DFT results

At the r2SCAN meta-GGA level, Sb on the P site (Sb_P) in Fe2P2O7 (ferrous pyrophosphate) [C2/m] (1 of 6 replaced) (remark: doubtful: the cells may differ in a second way, such as a distortion that only some of them made, so their differences needn't come from the stated change) shows a lattice parameter a of 6.540 Å, a lattice parameter b of 8.112 Å, a lattice parameter c of 4.855 Å and a ΔV_atom/V_atom of 4.127 %.

When C (P63/mmc) is measured, a = 2.46, c = 6.7 Å (hexagonal). According to r2SCAN+rVV10, hexagonal graphite (carbon) has a lattice parameter a of 2.456 Å and a lattice parameter c of 6.628 Å.

At the r2SCAN meta-GGA level, Ti3Zn2O [P4132] shows a lattice parameter a of 6.800 Å.

At the HSE06 hybrid DFT level, Cl substituting for I (site 1 of 2) in Na2SrSnI6 [R3] (1 in 18) shows a lattice parameter a of 8.082 Å, a lattice parameter c of 21.91 Å, an average distance from the dopant site to its 4 nearest neighbors of 2.946 Å and a ΔV_atom/V_atom of -1.907 %.

According to r2SCAN meta-GGA, Pb5S2Te3 [C2/m] has a lattice parameter a of 7.722 Å, a lattice parameter b of 4.463 Å and a lattice parameter c of 18.38 Å.

According to DFT (PBEsol), GaAlCl4 (gallium(I) tetrachloroaluminate) [P21/c] has a lattice parameter a of 7.062 Å, a lattice parameter b of 9.471 Å, a lattice parameter c of 11.82 Å, a ρ_calc of 2.497 g cm⁻³, a nearest-neighbor distance averaged over all atoms of 2.298 Å and a lattice parameter β (conventional cell) of 126.7 deg.

According to r2SCAN meta-GGA, In on the Zr site (In_Zr) (15-fold site) in D88 Zr5Si3 (1 of 20 replaced) has a lattice parameter a of 7.983 Å, a lattice parameter c of 5.595 Å, an average distance from the dopant site to its 15 nearest neighbors of 3.277 Å and a ΔV_atom/V_atom of 0.005 %.

At the r2SCAN meta-GGA level, Sn on the Te site (Sn_Te) in hexagonal palladium monotelluride (1 of 16 replaced) shows a lattice parameter a of 4.177 Å, a lattice parameter c of 5.728 Å, an average distance from the dopant site to its 6 nearest neighbors of 2.772 Å and a ΔV_atom/V_atom of -0.376 %.

In experiments on VIr (P4/mmm), a = 2.748, c = 3.651 Å (diffraction). According to r2SCAN meta-GGA, L10 VIr has a lattice parameter a of 2.743 Å, a lattice parameter c of 3.642 Å, a ρ_calc of 14.74 g cm⁻³, a nearest-neighbor distance averaged over all atoms of 2.660 Å and a mean bond length at the V site for 12-fold coordination of 2.688 Å.

At the r2SCAN meta-GGA level, ScTa2Ga4 [I4/mmm] shows a lattice parameter a of 6.606 Å, a lattice parameter c of 5.493 Å, a ρ_calc of 9.501 g cm⁻³, a nearest-neighbor distance averaged over all atoms of 2.684 Å and a smallest interatomic separation of 2.619 Å.

According to r2SCAN meta-GGA, Sr3AuIn3Ge2 [P-62m] has a lattice parameter a of 7.613 Å, a lattice parameter c of 4.676 Å, a ρ_calc of 6.719 g cm⁻³, a nearest-neighbor distance averaged over all atoms of 3.024 Å and a smallest interatomic separation of 2.938 Å.

At the r2SCAN+D3(BJ) level, Cl substituting for Se (site 2 of 3) in Pd3NiSe8 [C2/m] (1 in 24) shows a lattice parameter a of 9.847 Å, a lattice parameter b of 7.384 Å, a lattice parameter c of 8.066 Å, an average distance from the dopant site to its 3 nearest neighbors of 2.534 Å and a ΔV_atom/V_atom of 0.353 %.

Measurements on Co2FeGe (Fm-3m) find a = 5.738 Å (298 K). According to DFT (PBEsol), Heusler Co2FeGe [Fm-3m] has a lattice parameter a of 5.647 Å, a ρ_calc of 9.086 g cm⁻³, a nearest-neighbor distance averaged over all atoms of 2.445 Å and a mean bond length at the Ge site for 8-fold coordination of 2.445 Å.

According to r2SCAN meta-GGA, In5AlSb6 [P3m1] has a lattice parameter a of 4.592 Å and a lattice parameter c of 22.47 Å.

According to r2SCAN meta-GGA, Cu2CoTi3S8 [R-3m] has a lattice parameter a of 6.969 Å and a lattice parameter c of 17.22 Å.

At the r2SCAN meta-GGA level, Hg on the Ga site (Hg_Ga) in wolframite-type gallium tantalate [P2/c] (1 of 4 replaced) shows a lattice parameter a of 4.646 Å, a lattice parameter b of 5.709 Å, a lattice parameter c of 5.040 Å, an average distance from the dopant site to its 6 nearest neighbors of 2.208 Å and a ΔV_atom/V_atom of 5.087 %.